Calculated properties

Within DFT (PBEsol), Ni6GeSi [P4/mmm] (-1% biaxial strain in the (001) plane) is found to have an a of 3.459 Å, a length of lattice vector c of 7.063 Å, a mass density of 8.899 g cm⁻³, an average nearest-neighbor distance ⟨d$_{NN}$⟩ of 2.442 Å, a shortest Si–neighbor distance in the first coordination shell of 2.440 Å and a d$_{max}$ from Si to its first coordination shell of 2.446 Å.
Within DFT (r2SCAN), Ti2BiAlO6 [P4/mmm] (at 10 GPa) is found to have an a of 3.840 Å, a length of lattice vector c of 7.700 Å, a mass density of 6.254 g cm⁻³, an average nearest-neighbor distance ⟨d$_{NN}$⟩ of 2.067 Å, a shortest Ti–neighbor distance in the first coordination shell of 1.890 Å and a d$_{max}$ from Ti to its first coordination shell of 1.960 Å.
tetragonal Rh-Cu-Al compound RhCuAl$_{4}$ [I422, #97] (uniaxial [001] strain of +2%) was studied in DFT (PBEsol), where its a equals 5.966 Å, its length of lattice vector c equals 5.090 Å, its mass density equals 5.029 g cm⁻³, its average nearest-neighbor distance ⟨d$_{NN}$⟩ equals 2.558 Å, its shortest Al–neighbor distance in the first coordination shell equals 2.564 Å and its d$_{max}$ from Al to its first coordination shell equals 3.224 Å.
monoclinic MoGeSi [P2$_{1}$/m, #11] (uniaxial [100] strain of +1%) was studied in DFT (PBE), where its a equals 6.302 Å, its lattice parameter b equals 3.400 Å, its length of lattice vector c equals 8.531 Å, its mass density equals 7.146 g cm⁻³, its average nearest-neighbor distance ⟨d$_{NN}$⟩ equals 2.557 Å and its shortest Ge–neighbor distance in the first coordination shell equals 2.525 Å.
Experimentally, WNiO4 (P2/c) has a = 4.6, b = 5.666, c = 4.912 Å (powder X-ray diffraction, on the paper's own axes). Within PBE+U, wolframite WNiO$_{4}$ is found to have an a of 4.669 Å, a lattice parameter b of 5.729 Å, a length of lattice vector c of 5.032 Å and an angle β between the conventional lattice vectors a and c of 90.80 degrees.
L21 AlFe$_{2}$Nb was studied in DFT (PBE), where its a equals 5.919 Å, its mass density equals 7.417 g cm⁻³ and its average nearest-neighbor distance ⟨d$_{NN}$⟩ equals 2.563 Å.
Within DFT (PBEsol), InAlO3 [R-3c] is found to have an a of 5.182 Å, a length of lattice vector c of 12.84 Å, a mass density of 6.331 g cm⁻³ and an average nearest-neighbor distance ⟨d$_{NN}$⟩ of 1.943 Å.
Measurements on Fe2SrP4O14 (P-1) find a = 4.795, b = 7.108, c = 7.83 Å (diffraction, on the paper's own axes). Within DFT (PBEsol), triclinic Fe$_{2}$SrP$_{4}$O$_{14}$ [P$\bar{1}$, #2] (↑↓↑↓ spin stacking of (001) planes) is found to have an a of 4.817 Å, a lattice parameter b of 7.138 Å, a length of lattice vector c of 7.854 Å, a mass density of 3.526 g cm⁻³ and an average nearest-neighbor distance ⟨d$_{NN}$⟩ of 1.617 Å.
Within PBE+D3(BJ), SnHf2MoS8 [P3m1] is found to have an a of 3.528 Å, a length of lattice vector c of 22.86 Å, a mass density of 5.582 g cm⁻³, an average nearest-neighbor distance ⟨d$_{NN}$⟩ of 2.515 Å, a shortest Sn–neighbor distance in the first coordination shell of 2.545 Å and a d$_{max}$ from Sn to its first coordination shell of 2.545 Å.
Within DFT (r2SCAN), orthorhombic NbZr$_{2}$Hf$_{2}$C$_{3}$N$_{2}$ [Imm2, #44] ((100) plane strained biaxially by -3%) is found to have an a of 3.314 Å, a lattice parameter b of 4.433 Å, a length of lattice vector c of 15.74 Å, a mass density of 10.00 g cm⁻³, an average nearest-neighbor distance ⟨d$_{NN}$⟩ of 2.217 Å and a shortest N–neighbor distance in the first coordination shell of 2.216 Å.
When FeSi (P213) at ambient pressure is measured, the density is 6.16 g/cm³ (X-ray). When FeSi (cubic B20, P213) at ambient pressure is measured, a = 4.495 Å (X-ray diffraction). ε-FeSi [P2$_{1}$3, #198] (at 8 GPa) was studied in DFT (PBE), where its a equals 4.414 Å, its mass density equals 6.482 g cm⁻³, its average nearest-neighbor distance ⟨d$_{NN}$⟩ equals 2.267 Å, its shortest Si–neighbor distance in the first coordination shell equals 2.267 Å, its d$_{max}$ from Si to its first coordination shell equals 2.735 Å and its ΔV/V$_{0}$ equals -3.322 %.
In experiments on unstrained MoTe2 (hexagonal, P63/mmc), a = 3.52, c = 13.97 Å and the density is 7.7 g/cm³ (298 K). Within rev-vdW-DF2, 2H-MoTe2 [P63/mmc] (-2% biaxial strain in the (0001) plane) is found to have an a of 3.463 Å, a length of lattice vector c of 14.21 Å, a mass density of 7.899 g cm⁻³, an average nearest-neighbor distance ⟨d$_{NN}$⟩ of 2.719 Å, a shortest Te–neighbor distance in the first coordination shell of 2.719 Å and a d$_{max}$ from Te to its first coordination shell of 2.719 Å.
Within DFT (r2SCAN), orthorhombic NiTiGeSi [Pmn2$_{1}$, #31] is found to have an a of 3.824 Å, a lattice parameter b of 5.643 Å, a length of lattice vector c of 5.048 Å, a mass density of 6.319 g cm⁻³ and an average nearest-neighbor distance ⟨d$_{NN}$⟩ of 2.415 Å.
Within DFT (r2SCAN), Pt3PdGe2Si2 [Pm] (+0.8% uniaxial strain along [001]) is found to have an a of 5.686 Å, a lattice parameter b of 3.615 Å, a length of lattice vector c of 6.139 Å, a mass density of 11.76 g cm⁻³, an average nearest-neighbor distance ⟨d$_{NN}$⟩ of 2.436 Å and a shortest Ge–neighbor distance in the first coordination shell of 2.485 Å.
Within DFT (PBE), trigonal GaAl$_{2}$As$_{3}$ (gallium aluminum arsenide) [P3m1, #156] is found to have an a of 4.058 Å, a length of lattice vector c of 9.932 Å, a mass density of 4.085 g cm⁻³ and an average nearest-neighbor distance ⟨d$_{NN}$⟩ of 2.482 Å.
Experiment gives Bi2Te3 (R-3m) a = 4.386 Å (tetradymite type) and a density of 7.856 g/cm³. Bi2Te3 [R-3m] was studied in PBE+D3(BJ), where its a equals 4.387 Å, its length of lattice vector c equals 30.28 Å, its mass density equals 7.905 g cm⁻³, its average nearest-neighbor distance ⟨d$_{NN}$⟩ equals 3.103 Å, its shortest Te–neighbor distance in the first coordination shell equals 3.069 Å and its d$_{max}$ from Te to its first coordination shell equals 3.242 Å.
Pr2NiPtO6 [P21/c] was studied in PBE+U, where its a equals 5.510 Å, its lattice parameter b equals 5.799 Å, its length of lattice vector c equals 9.624 Å and its angle β between the conventional lattice vectors a and c equals 124.9 degrees.
Within rev-vdW-DF2, trigonal ZrTiCl$_{6}$ (zirconium titanium chloride) [P$\bar{3}$1m, #162] is found to have an a of 6.255 Å, a length of lattice vector c of 5.884 Å, a mass density of 2.930 g cm⁻³ and an average nearest-neighbor distance ⟨d$_{NN}$⟩ of 2.454 Å.
Within DFT (PBE), tetragonal KNaTa$_{2}$O$_{6}$ (potassium sodium tantalum oxide) [P4/mmm, #123] is found to have an a of 4.005 Å, a length of lattice vector c of 8.006 Å, a mass density of 6.725 g cm⁻³ and an average nearest-neighbor distance ⟨d$_{NN}$⟩ of 2.161 Å.
Within DFT (PBE), Na2TaNbO6 [P4/m] (+2% biaxial strain in the (001) plane) is found to have an a of 5.653 Å, a length of lattice vector c of 3.964 Å, a mass density of 5.450 g cm⁻³, an average nearest-neighbor distance ⟨d$_{NN}$⟩ of 2.127 Å, a shortest Na–neighbor distance in the first coordination shell of 2.643 Å and a d$_{max}$ from Na to its first coordination shell of 2.998 Å.
monoclinic ReMoC$_{2}$Se$_{2}$ [P2/m, #10] was studied in DFT-LDA, where its a equals 5.162 Å, its lattice parameter b equals 3.061 Å, its length of lattice vector c equals 5.868 Å, its mass density equals 8.594 g cm⁻³, its average nearest-neighbor distance ⟨d$_{NN}$⟩ equals 2.163 Å and its angle β between the conventional lattice vectors a and c equals 104.7 degrees.
trigonal InGaAlSb$_{3}$ (indium gallium aluminum antimonide) [P3m1, #156] ((0001) plane strained biaxially by -2.4%) was studied in DFT (PBEsol), where its a equals 4.314 Å, its length of lattice vector c equals 10.99 Å, its mass density equals 5.404 g cm⁻³, its average nearest-neighbor distance ⟨d$_{NN}$⟩ equals 2.661 Å, its shortest Ga–neighbor distance in the first coordination shell equals 2.644 Å and its d$_{max}$ from Ga to its first coordination shell equals 2.649 Å.
Within DFT (PBE), Cd5ZnSSe5 [Pm] (+1.2% uniaxial strain along [010]) is found to have an a of 7.407 Å, a lattice parameter b of 4.333 Å, a length of lattice vector c of 10.53 Å, a mass density of 5.183 g cm⁻³, an average nearest-neighbor distance ⟨d$_{NN}$⟩ of 2.596 Å and a shortest Zn–neighbor distance in the first coordination shell of 2.486 Å.
Within PBE+U, tetragonal Eu-Au-Sn compound EuAu$_{4}$Sn$_{2}$ [I4/mcm, #140] is found to have an a of 8.745 Å and a length of lattice vector c of 8.684 Å.